{"formula": "2H-tungsten diselenide", "case": "uniaxial strain ε = -1.5% along [11-20]", "xc": "r2SCAN+D3(BJ)", "volume [Å³ per atom]": 20, "measured": "unstrained WSe2 (P63/mmc): volume = 20.26 Å³/atom (diffraction)"}
{"formula": "Cu3Ni3Sn2", "sg": "Fmmm, orthorhombic", "case": "-1.5% equibiaxial strain in (100)", "xc": "PBEsol", "density of states within about 0.2 eV of the Fermi level [states/eV per atom]": 0.541, "energy relative to the unstrained cell [meV/atom]": 3.304, "mean in-plane stress, positive in tension [GPa]": -2.732}
{"formula": "Ge3S3Se2Sn2", "sg": "Cm, monoclinic", "xc": "r2SCAN", "mean electron mass [electron masses]": 0.23}
{"formula": "As3BiCd2Ge2", "sg": "C2, monoclinic", "xc": "r2SCAN", "lowest optical phonon at the zone centre (negative if imaginary) [cm⁻¹]": 35.70}